Formula	Symmetry	Functional	Result	experiment
orthorhombic NaBa$_3$Y(BO$_3$)$_3$Cl	C222$_1$, no. 20	DFT-r2SCAN	cell volume per atom 16 Å³ per atom	-
rhombohedral SnC	R$\bar{3}$, no. 148	r2SCAN+rVV10	ρ 5.75 g/cm3; E$_{hull}$ (compound itself excluded from the hull) 71 meV per atom; cohesive energy 5.52 eV/atom; electronic DOS g(E$_F$) 0.27 per eV per atom	-
rhombohedral CaFe$_4$V$_2$O$_{12}$	R3m, no. 160	r2SCAN+U	E$_{form}$ -2.1 eV/atom	-
rhombohedral LaSc$_2$NbS$_6$	R3, no. 146	r2SCAN+rVV10	cell volume per atom 22 Å³ per atom	-
tetragonal CrNbO$_4$	I4$_1$md, no. 109	r2SCAN+U	compression modulus 223 GPa	CrNbO4 (alloy, P42/mnm): bulk modulus = 180 GPa
rock-salt SnS	-	r2SCAN+rVV10	compression modulus 61 GPa	SnS (Pnma): bulk modulus = 38.68 GPa (polycrystal, 97% dense, ultrasonic speeds)
trigonal Ni$_{11}$Ir	P$\bar{3}$m1, no. 164	DFT-r2SCAN	modulus of rigidity (G) 113 GPa; Young modulus 290 GPa	-
pyrochlore Gd$_2$Mn$_2$O$_7$	-	r2SCAN+U	total magnetic moment per atom 1.8 μ_B/atom	-